First-principles data

formula, symmetry, system, theory, remark, result, expt.
cubic Ag1 Au1 Mg1 Y1, F-43m, -, MS1, doubtful: it includes the strain energy of another functional's geometry, ΔEf -0.65 eV per atom, -
orthorhombic Ga2 La1 Pd1 Pt1, Cmme, "Au atom occupying a Pt lattice site, 1 out of 6", PBEsol, -, ΔE_sub 0.75 eV, -
monoclinic Al1 Ga4 P3 Sb2, Cm, "In atom occupying a Ga lattice site (site 2 of 4), 1 out of 12", HSE06, doubtful: it includes the strain energy of another functional's geometry, ΔE_sub 0.42 eV, -
Tl2AlF5, Cmcm, "Pb substituting for Tl, 1 in 8", RS-DDH, -, calculated maximum gap around the Fermi energy 3.481 eV; calculated E_gap (HOMO-LUMO) 2.775 eV; net spin magnetic moment per cell 1 μ_B; largest local magnetic moment (spin contribution) 0.189 μ_B, -
monoclinic S4 Sn1 V1, P2/c, "isolated sheet, layer count 1", r2SCAN+D3(BJ), -, calculated bandgap energy 0.28 eV, -
CrRh3, P-6m2, "(11-20) surface, 8.0 Å film", r²SCAN, -, average nearest-neighbour interatomic distance 2.445 Å; slab thickness between the outermost nuclei 6.524 Å; minimum nearest-neighbour distance 2.290 Å, -
orthorhombic B2 Cs1 O6 Ta1, Pmn2_1, -, HSE06, -, lattice parameter a 7.591 Å; lattice parameter b 3.928 Å; length of lattice vector c 9.837 Å, "a = 7.548, b = 3.906, c = 9.771 Å (diffraction, on the paper's own axes)"
hexagonal C2 Ge1 S1 Zr4, P-6m2, -, rMS-RPBEl, -, calculated bandgap energy 0.00 eV, -